First-principles data

Al2B3N5 (#119), external pressure of 4 GPa by DFT (PBEsol) => theoretical bandgap 2.32 eV
orthorhombic MgSiN2 (#33), (100)-plane biaxial strain: +0.75% by DFT (r2SCAN) (remark: without LO-TO splitting) => highest phonon wavenumber at q = 0 (without LO–TO splitting) 956 cm⁻¹; vs observed: unstrained MgSiN2 (wurtzite-derived orthorhombic, Pna21): highest zone-centre phonon 1026 cm⁻¹ (powder, Raman)
ZrIrCoAl (#216), (001)-plane biaxial strain: -1.2% by DFT (PBEsol) => volume per atom 14.6 Å³/atom
Li2O (#62), uniaxially strained by -0.5% along [010] by DFT (PBEsol) => static dielectric constant ε0 13.9; vs observed: Li2O (Fm-3m): static permittivity 8.06 (by infrared reflectivity, on a single crystal)
Ga4Al2N4SbP (Cm), -1.5% biaxial strain in the (100) plane by DFT (PBEsol) => average DOS within approximately ±0.4 eV of the Fermi level 0.126 states/eV per atom, E(ε) − E(0) 5.832 meV atom⁻¹, average of the two in-plane principal stresses (tension taken as positive) -4.463 GPa
In2SSe2 (#109) by r2SCAN+rVV10 => me* 0.24 m_0
KAuSe2 (#127) by SevenNet-0 (machine-learned potential) => formation energy -0.62 eV atom⁻¹
Ta3NbC2Se4 (#8) by MACE-MPA-0 (machine-learned potential) (remark: doubtful: it includes the strain energy of another functional's geometry) => alloy formation enthalpy from the R-3m parent compounds Nb2CSe2 and Ta2CSe2 -5.063 meV atom⁻¹
Al4SeS5 (#8) by PBEsol+D3 (remark: doubtful) => me* 0.40 m_0
ScCuSi (#194), under biaxial strain of +1.6% in the (0001) plane, other dimensions fixed by PET-MAD-S 1.6 (machine-learned potential) => E(ε) − E(0) 7.467 meV atom⁻¹, average of the two in-plane principal stresses (tension taken as positive) 4.570 GPa
Zn2LaAs2 (#164) by DFT (LDA) => formation energy -0.67 eV atom⁻¹
beta′-MoO3, (001)-plane biaxial strain: +1% by DFT (r2SCAN) => volume per atom 13.7 Å³/atom; vs observed: unstrained MoO3 (P21/c): volume 13.34 Å³/atom (diffraction)